Computed values

In the lab, Ba2ZnWO6 (Fm-3m) shows a volume of 13.37 Å³/atom (diffraction). Calculations on Ba2ZnWO6 (barium zinc tungstate) (Fm-3m, cubic) with MACE-MPA-0 (machine-learned potential) yield an average volume per atom of 14 Å³ per atom.
Calculations on the Ti-Ni-In compound TiNi2In (P4/mmm, tetragonal) with HSE06 hybrid DFT yield a calculated band-gap energy of 0.0 eV.
Calculations on yttrium aluminum antimonide (Y4AlSb5) (I4/m, tetragonal) (with the lattice vectors of Y4ScSb5) with r2SCAN meta-GGA yield an electronic DOS in a window of about ±0.2 eV centered on the Fermi energy of 0.271 states/eV per atom.
Calculations on RuPt5 (C2/m) (at 16 GPa) with DFT-LDA yield an electronic DOS in a window of about ±0.2 eV centered on the Fermi energy of 1.381 states/eV per atom.